Compound & Space group & System & Theory & Result & lab value \\
\hline
NbSn & P6/mmm, No. 191 & spin-orbit: if heavy & Ziman's formula (on r²SCAN's electron-phonon coupling, with PBEsol's spin-orbit correction) & (1/ρ)(dρ/dT) of the phonon-limited resistivity at 300 K in r2SCAN with any SOC correction 0.366 % per K & - \\
LiMgAlF$_6$ & P312, No. 149 & - & r²SCAN & density 3.26 g/cm3; formation energy ΔE$_{cp}$ relative to the most competing phases 10 meV atom⁻¹; cohesive energy (E$_{coh}$) 5.07 eV atom⁻¹ & - \\
Mg$_4$HfSn(CN$_2$)$_2$N$_4$ & P2/m, No. 10 & - & PBEsol & E$_f$ -0.8 eV atom⁻¹ & - \\
HfSnO$_3$ & R3m, No. 160 & - & HSE06 & static k value 21 & - \\
Ga$_2$SbTe & P-3m1, No. 164 & - & r²SCAN+rVV10 & density 5.45 g/cm3; cohesive energy (E$_{coh}$) 3.11 eV atom⁻¹ & - \\
NdPdSn & P-62m, No. 189 & - & r²SCAN & E$_f$ -1.0 eV atom⁻¹ & - \\
NiPd$_3$O$_6$ & R3, No. 146 & - & r²SCAN+U with the gap of HSE06, with independent particles & extinction coefficient κ of the film at a wavelength of 365 nm 1.96; n (film, λ = 365 nm) 3.55 & - \\
Sr$_3$NiO$_4$ & I4/mmm, No. 139 & start: r²SCAN & GW (G₀W₀@r²SCAN) & theoretical band-gap energy 3.5 eV & - \\
Rb$_2$TiTe$_5$ & I4/mcm, No. 140 & - & r²SCAN+rVV10 & shear modulus 10 GPa; Young's modulus 26 GPa & - \\
Ta$_5$N$_6$ & P6$_3$/mcm, No. 193 & - & r²SCAN & mean atomic volume 11 Å³/atom & volume 10.92 Å³/atom (diffraction) \\
Ag$_3$Cu$_5$O$_4$(2 0 -1) surface & C2/m, No. 12 & - & r²SCAN+U & surface energy per unit area 0.7 J/m2 & - \\
Ir2Te3 & R-3c & temperature: 300 & Boltzmann equation in PET-MAD, on a structure that the potential relaxed and DFT didn't & proportion of lattice thermal conductivity due to interband phonon tunnelling at 300 K (Boltzmann transport, machine-learned interatomic potential) 0.88 %; τ$_{4ph}$⁻¹/τ$_{tot}$⁻¹ for heat-carrying phonons at T = 300 K (machine-learned potential, Boltzmann equation) 4.2 %; Λ at κ$_{cum}$/κ$_L$ = 0.5 (MLP-based phonon BTE, 300 K) 64.1 nm; lattice thermal conductivity along the a axis at 300 K from the Boltzmann transport equation with a machine learning interatomic potential 11.01 W m-1 K-1; lattice thermal conductivity κ$_b$ at 300 K from BTE calculations with an ML potential 11.01 W m-1 K-1; MLIP-based BTE lattice thermal conductivity along c at 300 K 12.07 W m-1 K-1 & - \\